Simulation summary

crystal & symmetry & functional & remark & average volume per atom [Å^3/atom] & measured \\
\hline
cuprostibite (dicopper antimonide) & - & revPBE & - & 17.1 & volume = 16.28 Å³/atom (diffraction) \\
NaB$_{15}$ & Imma & PBEsol & - & 7.8 & volume = 7.92 Å³/atom (diffraction) \\
cubic perovskite cesium calcium chloride & Pm$\bar{3}$m & r2SCAN+D4 & - & 31.4 & - \\
Cu3Au-type ScPt$_{3}$ & - & AM05 & - & 15.3 & volume = 15.50 Å³/atom (diffraction) \\
GdPt & Pnma & revPBE+D3 & - & 21.6 & volume = 22.25 Å³/atom (diffraction) \\
arsenic triiodide (AsI$_{3}$) & R$\bar{3}$ & optB86b-vdW & it relaxed far from the starting structure & 36.8 & volume = 40.19 Å³/atom (diffraction) \\
BaSn$_{5}$ & P6/mmm & PBEsol & - & 28.9 & - \\
nickelphosphide (trinickel phosphide) & - & r2SCAN & - & 10.6 & volume = 10.98 Å³/atom (diffraction) \\
schafarzikite (FeSb$_{2}$O$_{4}$) & - & PBE+D3 & D3 may have made this false & 15.9 & volume = 15.58 Å³/atom (diffraction) \\
cotunnite-type lead bromide & - & HSEsol & - & 30.1 & volume = 30.34 Å³/atom (diffraction) \\
antifluorite sodium sulfide & - & vdW-DF3-opt2 & - & 22.9 & volume = 23.39 Å³/atom (diffraction) \\
tetraberyllium boride (Be$_{4}$B) & P4/nmm & HSE06 & - & 7.8 & volume = 8.00 Å³/atom (diffraction) \\